First-principles data

Formula & Space group & Case & lab value & Theory & Remark & Result \\
\hline
BaV$_2$F$_{12}$ & No. 5 & - & - & r2SCAN and r2SCAN+rVV10 & signs depend on the cell's orientation & Pockels coefficient (r43) -0.16 pm/V; Pockels coefficient (r32) -0.09 pm/V \\
CsSr(N$_3$)$_3$ & No. 15 & - & - & HSE & - & electronic permittivity 2.76; refractive index 1.66; birefringence 0.327; reflectance below the gap 0.062; electronic polarisability 16.1 Å³ per formula unit \\
NiV$_3$O$_8$ & No. 5 & - & - & r2SCAN+U & - & volume 19.3 Å³ per atom \\
Cs2Mo3O9(TeO3) & P63 & - & - & r²SCAN & - & electron Frohlich coupling 5.01; electron polaron binding 274 meV; mean longitudinal polar phonon 53 meV \\
SrUP$_2$S$_8$ & No. 135 & temp. 300 K & - & r2SCAN+rVV10 & - & lattice thermal conductivity within one 100 nm grain (a) 0.78 W/(m K); lattice thermal conductivity within one 100 nm grain (b) 0.78 W/(m K); lattice thermal conductivity within one 100 nm grain (c) 1.4 W/(m K) \\
Zn$_2$PtO$_4$ & No. 74 & - & - & r²SCAN & - & rms displacement along one axis at 0 K (Zn) 0.041 Å; rms displacement along one axis at 0 K (Pt) 0.025 Å; rms displacement along one axis at 0 K (O) 0.051 Å \\
Cu$_2$SnSe$_2$S & No. 36 & - & - & r²SCAN & - & vibrational free energy (50 K) 27 meV/atom; vibrational free energy (100 K) 22 meV/atom; vibrational free energy (200 K) 0.0 meV/atom; vibrational free energy (298 K) -34 meV/atom; vibrational free energy (600 K) -180 meV/atom; vibrational free energy (1000 K) -433 meV/atom \\
TiAs$_2$O$_7$ & No. 15 & temp. 300 K & - & r²SCAN & - & lattice thermal conductivity 6.6 W/(m K); isotopically pure lattice thermal conductivity 6.6 W/(m K); lattice thermal conductivity in 100 nm grains 4.5 W/(m K); lattice thermal diffusivity 2.9 mm²/s; isochoric heat capacity 2.32 MJ/(m³ K); heat capacity weighted anharmonic linewidth percent of frequency 1.7 \\
BaZnF$_4$ & No. 62 & - & - & r²SCAN & - & highest polar longitudinal frequency 516 cm-1 \\
Lu2Si2O7 & P21/c & at 300 K & - & r²SCAN & - & lattice thermal conductivity within one 100 nm grain (a) 4.1 W/(m K); lattice thermal conductivity within one 100 nm grain (b) 3.6 W/(m K); lattice thermal conductivity within one 100 nm grain (c) 4.1 W/(m K) \\
Sc$_2$O$_2$Se & No. 194 & holes & - & r2SCAN + SOC & - & Seebeck coefficient at 900 K (doping 1e+18 per cm³) 628 μV/K; Seebeck coefficient at 900 K (doping 1e+19 per cm³) 431 μV/K; Seebeck coefficient at 900 K (doping 1e+20 per cm³) 243 μV/K; Seebeck coefficient at 900 K (doping 1e+21 per cm³) 104 μV/K \\
AuAsO$_3$ & No. 12 & - & - & HSE06 + SOC & - & undoped conductivity over relaxation time (third, 300 K) 0.0031 ×10¹⁸ per Ω m s; undoped conductivity over relaxation time (third, 600 K) 0.15 ×10¹⁸ per Ω m s; undoped conductivity over relaxation time (third, 900 K) 0.68 ×10¹⁸ per Ω m s \\
AgAlO$_2$ & No. 194 & - & - & r²SCAN & - & electronic permittivity 5.31; ionic permittivity 4.72; refractive index 2.30; birefringence 0.099; reflectance below the gap 0.156; electronic polarisability 6.20 Å³ per formula unit \\
KCuO & No. 139 & holes & - & r2SCAN + SOC & The undoped crystal's own electrons and holes change the coefficient by 10 μV/K or more up to 10¹⁸ per cm³ at 900 K, and the second set's often at heavier doping and lower temperature too. Those values hang on the gap, and on giving electrons and holes the same relaxation time. r2SCAN usually makes a gap too narrow; The holes are so heavy that they may hop rather than move in bands, which the calculation assumes & highest power factor over relaxation time (300 K) 5.9 ×10¹⁰ W/(m K² s); highest power factor over relaxation time (600 K) 5.7 ×10¹⁰ W/(m K² s); highest power factor over relaxation time (900 K) 5.8 ×10¹⁰ W/(m K² s) \\
C$_8$H$_{10}$CoN$_4$O$_6$S$_2$ & No. 2 & - & - & r2SCAN+rVV10 & - & rms displacement along one axis at 0 K (Co) 0.050 Å; rms displacement along one axis at 0 K (C) 0.058 Å; rms displacement along one axis at 0 K (O) 0.070 Å; rms displacement along one axis at 0 K (N) 0.062 Å; rms displacement along one axis at 0 K (H) 0.131 Å; rms displacement along one axis at 0 K (S) 0.058 Å \\
K2SO4 & Pnma & - & highest zone-centre phonon 1146 cm⁻¹ (powder, Raman) & r²SCAN & without LO-TO splitting & top optical phonon 1164 cm⁻¹ \\
CrZr$_6$I$_{12}$ & No. 148 & - & - & r2SCAN and r2SCAN+rVV10 & - & static permittivity 9.1 \\
MgAgAs-type HoAuSn & - & temp. 600 K & - & r²SCAN & - & frequency below which heat is carried in 100 nm grains (50%) 57 cm-1; frequency below which heat is carried in 100 nm grains (90%) 123 cm-1 \\
Ti$_3$O$_3$N$_2$ & No. 8 & electrons & - & r2SCAN + SOC & - & Seebeck coefficient at 300 K (doping 1e+18 per cm³) -559 μV/K; Seebeck coefficient at 300 K (doping 1e+19 per cm³) -362 μV/K; Seebeck coefficient at 300 K (doping 1e+20 per cm³) -179 μV/K; Seebeck coefficient at 300 K (doping 1e+21 per cm³) -48 μV/K \\
Ba$_2$B$_2$O$_5$ & No. 14 & - & - & r²SCAN & - & electronic permittivity 2.85; ionic permittivity 5.95; refractive index 1.69; birefringence 0.085; reflectance below the gap 0.066; electronic polarisability 13.0 Å³ per formula unit \\
CuInTeS & Cc & - & - & r²SCAN & - & band gap's slope at 300 K -0.19 meV/K; band gap's zero point shift -42 meV; band gap's shift at 300 K -80 meV; band gap's change from 0 to 300 K -38 meV; mean electronic permittivity 10.60 \\
AuTe2I & Pmma & - & - & HSE06 + SOC & - & undoped Seebeck coefficient with scattering by density of states (300 K) 40 μV/K; undoped Seebeck coefficient with scattering by density of states (600 K) 51 μV/K; undoped Seebeck coefficient with scattering by density of states (900 K) 52 μV/K \\
Li$_2$HfF$_6$ & No. 162 & - & - & r²SCAN & - & mean phonon frequency (Li) 355 cm-1; mean phonon frequency (Hf) 157 cm-1; mean phonon frequency (F) 301 cm-1 \\
SnN2Se2 & C2/m & - & - & r2SCAN and r2SCAN+rVV10 & - & static permittivity 9.7 \\